Computed values

| Formula | Symmetry | System | experiment | Method | Remark | Result |
|---|---|---|---|---|---|---|
| rhombohedral Bi2RuFeO6 | R3, No. 146 | - | - | CHGNet 0.3.0 (machine-learned potential) | - | shear modulus (Hill average) 22.00 GPa; Young's modulus (Hill average) 59.97 GPa; elastic constant C11 130.2 GPa; elastic constant C12 89.64 GPa; elastic constant C13 49.42 GPa; elastic constant C33 73.99 GPa |
| SnGeBi2Te5 | R3m | +2.4% biaxial strain in the (0001) plane, other dimensions held | - | rev-vdW-DF2 | - | energy relative to the unstrained cell 8.943 meV/atom; mean in-plane stress, positive in tension 1.774 GPa |
| Ti4GaAl3 | Cmmm | - | - | DFT-r2SCAN | - | formation energy -0.5 eV per atom |
| ilmenite-type CdSnO3 | - | - | band gap = 3.07 eV (ilmenite) | PBE0@PBE | - | computed smallest direct gap 3.236 eV |
| orthorhombic FeS2 | - | - | highest zone-centre phonon = 455 cm⁻¹ (Raman scattering) | DFT-PBE | without LO-TO splitting | highest zone-center phonon 463 cm⁻¹ |
| monoclinic PtNiGeSi | Pm, No. 6 | uniaxially strained by +0.75% along [010] | - | DFT (LDA) | - | density of states within about 0.2 eV of the Fermi level 0.322 states/eV per atom |
| hexagonal ZrNbN2 | P-6m2, No. 187 | under biaxial strain of +1.5% in the (0001) plane | - | DFT-PBE | - | lowest optical phonon at the zone centre (negative if imaginary) 146.9 cm⁻¹ |
| AgPO3 | R3m | - | - | GW (G0W0 from PBE) | - | computed band gap 3.5 eV |
| monoclinic RhCo7 | C2/m, No. 12 | - | - | PET-OMat-S (machine-learned potential) | without LO-TO splitting | highest zone-center phonon 256 cm⁻¹ |
| AlInO3 | R3c | +1.6% biaxial strain in the (0001) plane, other dimensions held | - | PET-OMAD-S (machine-learned potential) | - | energy relative to the unstrained cell 8.059 meV/atom; mean in-plane stress, positive in tension 7.617 GPa |
| tetragonal Mo2CoNi2 | I4mm, No. 107 | - | - | MACE-MPA-0 (machine-learned potential) | - | elastic constant C44 104.3 GPa; Poisson's ratio (Hill average) 0.366; longitudinal speed of sound in a polycrystal 5.479 km/s; transverse speed of sound in a polycrystal 2.519 km/s; elastic Debye temperature 361.7 K |
| orthorhombic PdNiGe2 | Pmn21, No. 31 | uniaxially strained by +1% along [010] | - | DFT-PBE | - | lattice constant a 3.478 Å; lattice constant b 5.733 Å; lattice constant c 6.123 Å; density 8.442 g/cm³; mean distance to the nearest neighbour 2.440 Å; shortest distance from Ni to its first shell of neighbours 2.444 Å |
| monoclinic GaAl2N3 | Cm, No. 8 | under biaxial strain of +1.2% in the (001) plane | - | DFT-PBE | - | volume 11 Å³ per atom |
| chalcopyrite LiInTe2 | I-42d | +1.5% biaxial strain in the (001) plane | unstrained LiInTe2 (chalcopyrite, I-42d): band gap = 1.46 eV | LAK | - | computed band gap 2.0 eV |
| trigonal PbSi3Ge4 | P3m1, No. 156 | under biaxial strain of -4.5% in the (0001) plane | - | MACE-MPA-0 (machine-learned potential) | - | volume 23 Å³ per atom |
| trigonal Ge5Si | P-3m1, No. 164 | - | - | PW91 | - | computed band gap 0.0 eV |